DFT results

PBE+D3(BJ) gives ZnSe (space group P4/nmm) (+3% biaxial strain in the (001) plane, other dimensions held) an E(ε) − E(0) of 10.99 meV per atom and an avg. in-plane stress (+ = tension) of 2.715 GPa.
Experimentally, unstrained N4 Si3 (amorphous) has a band gap of 5.0 eV (approximate value). PBE0@PBE predicts that N4 Si3 (space group Fd3̄m, No. 227) (on the lattice of Ge3N4) has a calculated Eg of 4.51 eV.
DFT-PBEsol predicts that NaGdSSe (space group R3m) (-1.5% biaxial strain in the (0001) plane) has a net spin moment of 1.75 μB per atom.
DFT-PBEsol predicts that Ag1 Mo1 (space group Cmmm, No. 65) (+1.2% uniaxial strain along [100]) has a DOS near EF (about ±0.2 eV) of 0.658 states/eV per atom, an average Fermi velocity of 5.918 10⁵ m/s, an E(ε) − E(0) of 0.166 meV per atom and a uniaxial stress (tension positive) of 0.167 GPa.
DFT (LDA) predicts that Te2 Zr1 (space group P3̄m1, No. 164) (-0.5% biaxial strain in the (0001) plane) has a volume of 28.3 A^3/atom.
DFT-PBE predicts that GaS (space group R3m) has a hole effective mass (harmonic mean over directions) of 0.397 m0.
r²SCAN+rVV10 gives Nb1 O2 (space group C2/m, No. 12) a DOS near EF (about ±0.4 eV) of 0.267 states/eV per atom.
WC gives Ba1 Cr1 Sb2 (space group I4/mmm, No. 139) (at 6 GPa) a DOS near EF (about ±0.2 eV) of 0.654 states/eV per atom and a maximum spin magnetic moment on a single atom of 3.247 Bohr magnetons.
optB88-vdW gives AlB5Sb6 (space group Amm2) (remark: doubtful: it relaxed to a cell whose proportions differ from the given one's by over 8%) a volume of 25.8 A^3/atom.
DFT (LDA) predicts that Al1 B2 In1 N4 (space group P3m1, No. 156) has a hole effective mass (harmonic mean over directions) of 0.916 m0.
Measurements on CrSb (P63/mmc) find a volume of 19.88 Å³/atom (diffraction). DFT-PBEsol predicts that NiAs-type CrSb has a volume of 19.3 A^3/atom.
DFT-r2SCAN predicts that In4Ga2P3As3 (space group Cm) (+2% uniaxial strain along [001]) has an E(ε) − E(0) of 2.101 meV per atom and a uniaxial stress (tension positive) of 1.395 GPa.
Experimentally, Al1 Ga2 N3 (alloy, P63mc) has a band gap of 4.09 eV (film, photoluminescence peak). GLLB-SC gives Al1 Ga2 N3 (space group P3m1, No. 156) a calculated Eg of 3.84 eV.
DFT-PBEsol predicts that MnCoPtNi (space group Pmm2) (+0.5% biaxial strain in the (100) plane) has a volume of 12.3 A^3/atom.
DFT-PBE gives Co3 Ir1 Si8 (space group R3̄m, No. 166) (at 7.5 GPa) a DOS near EF (about ±0.4 eV) of 0.323 states/eV per atom.
rev-vdW-DF2 predicts that Al1 B2 In3 N6 (space group Amm2, No. 38) (on the lattice of Ga3AlB2N6) has an average nearest-neighbor distance ⟨dNN⟩ of 1.615 Å and a ⟨dNN⟩ (In site, 3-fold coordination) of 1.897 Å.
SevenNet-l3i5+D3(BJ) (machine-learned potential) gives CdZn4Te5 (space group R3m) a volume of 29.5 A^3/atom.
RPBE predicts that Ga2 N1 P1 (space group P4̄m2, No. 115) has a lowest optical-branch frequency at the BZ center (negative for an imaginary mode) of 121.5 1/cm.
In experiments on unstrained CdS (wurtzite, P63mc), the band gap is 2.41 eV (direct). DFT-PBEsol gives wurtzite CdS (space group P63mc) (+3% uniaxial strain along [11-20], other dimensions held) a calculated smallest valence-to-conduction band gap at the same k-point of 0.993 eV.
PBE+D3(BJ) gives S2 Se4 Ti2 V1 (space group P3m1, No. 156) a length of lattice vector a of 3.391 Å, a c lattice constant of 17.27 Å, a crystallographic density Dx of 5.085 g/cm³, an average nearest-neighbor distance ⟨dNN⟩ of 2.462 Å, a shortest bond length from Ti to its first coordination sphere of 2.397 Å and a longest Ti–neighbour distance in the first coordination sphere of 2.546 Å.
DFT-PBE predicts that a 2D sheet of Bi4 Ge1 Sn1 Te8 (remark: doubtful) has a CBM depth below vacuum of 5.03 eV.
DFT (LDA) predicts that As3 Bi2 I3 Sc2 (space group C2/m, No. 12) has a DOS near EF (about ±0.2 eV) of 0.173 states/eV per atom.
PET-OMat-S (machine-learned potential) predicts that wurtzite CdO (+3% biaxial strain in the (11-20) plane, other dimensions held) has a lowest optical-branch frequency at the BZ center (negative for an imaginary mode) of 62.74 1/cm.
As measured, Si0.5Ge0.5 (diamond-type random alloy, Fd-3m) has a highest zone-centre phonon of 490 cm⁻¹ (film, 300 K, Raman scattering). DFT (LDA) gives SiGe (space group P-6m2) (-1.5% biaxial strain in the (10-10) plane) (remark: without LO-TO splitting) a highest Γ-point phonon frequency of 485 1/cm.
rigid-ion Morse (force field) predicts that Ni1 O6 Ti2 Zn1 (space group R3, No. 146) has a lowest optical-branch frequency at the BZ center (negative for an imaginary mode) of 149.8 1/cm.
PET-OMAD-S (machine-learned potential) predicts that BaYAs (space group I4/mmm) (+2% biaxial strain in the (110) plane) has an E(ε) − E(0) of 8.626 meV per atom and an avg. in-plane stress (+ = tension) of 2.462 GPa.
DFT-PBEsol gives Pb2TiHfO6 (space group Amm2) (remark: doubtful) a volume of 13.3 A^3/atom.
WC predicts that Cd2HgTe3 (space group Imm2) has a Debye temperature from elastic constants of 141.2 K.
mBJ gives MgCdZn2O4 (space group P3m1) a hole effective mass (harmonic mean over directions) of 1.289 m0.
DFT-PBEsol gives Mn1 S4 Sr2 (space group I4/mmm, No. 139) (+3.6% biaxial strain in the (001) plane) a DOS near EF (about ±0.2 eV) of 0.515 states/eV per atom, a spin polarization near the Fermi level of 17.24 %, a maximum spin magnetic moment on a single atom of 3.123 Bohr magnetons and an avg. in-plane stress (+ = tension) of 2.943 GPa.
DFT-r2SCAN predicts that La1 Na1 O6 Zr2 (space group Fm3̄m, No. 225) has an effective mass of electrons of 2.81 m0.
DFT-PBEsol predicts that Lu1 O6 S1 Ti1 (space group P312, No. 149) has a volume of 10.9 A^3/atom.